Calculated properties

Within r²SCAN+rVV10, CdIn$_{2}$Se$_{3}$S [No. 1] is found to have a cell volume per atom of 27.8 Å^3/atom. As measured, CsCu2Cl3 (Cmcm) has a volume of 26.32 Å³/atom (diffraction). Within r²SCAN+rVV10, CsCu$_{2}$Cl$_{3}$ [No. 63] is found to have a cell volume per atom of 24.7 Å^3/atom. Within r2SCAN, Rh$_{2}$NiSb [No. 59] is found to have a cell volume per atom of 14.4 Å^3/atom. RbFeTeO$_{6}$ [No. 149] was studied in r²SCAN+U, where its cell volume per atom equals 15.7 Å^3/atom. Co$_{3}$Ni$_{2}$Pt$_{4}$ [No. 12] was studied in r2SCAN, where its cell volume per atom equals 13.0 Å^3/atom. Within r2SCAN, SrPbGa$_{4}$O$_{8}$ [No. 44] is found to have a cell volume per atom of 14.4 Å^3/atom. Within r2SCAN, BaCaCuGe$_{3}$ [No. 69] is found to have a cell volume per atom of 24.3 Å^3/atom. Within r2SCAN, Ni$_{2}$Au$_{2}$In [No. 74] is found to have a cell volume per atom of 15.7 Å^3/atom. PdPtCu$_{3}$ [No. 12] was studied in r2SCAN, where its cell volume per atom equals 13.0 Å^3/atom. Ga$_{4}$GeSb$_{2}$Te [No. 121] was studied in r²SCAN+rVV10, where its cell volume per atom equals 27.3 Å^3/atom. Within r2SCAN, SrPt$_{4}$Si$_{12}$ [No. 204] is found to have a cell volume per atom of 17.4 Å^3/atom. Experiment gives ScPO4 (I41/amd) a volume of 10.50 Å³/atom (diffraction). Within r2SCAN, ScPO4 [Cmcm] is found to have a cell volume per atom of 11.8 Å^3/atom. Na$_{2}$Ag$_{2}$HfSe$_{4}$ [No. 12] was studied in r2SCAN, where its cell volume per atom equals 23.3 Å^3/atom. Within r2SCAN, NaIrIn$_{5}$ [No. 123] is found to have a cell volume per atom of 23.0 Å^3/atom. NH$_{4}$OCN [No. 129] was studied in r²SCAN+rVV10, where its cell volume per atom equals 8.6 Å^3/atom. AuGeSe$_{3}$ [No. 12] was studied in r²SCAN+rVV10, where its cell volume per atom equals 25.2 Å^3/atom.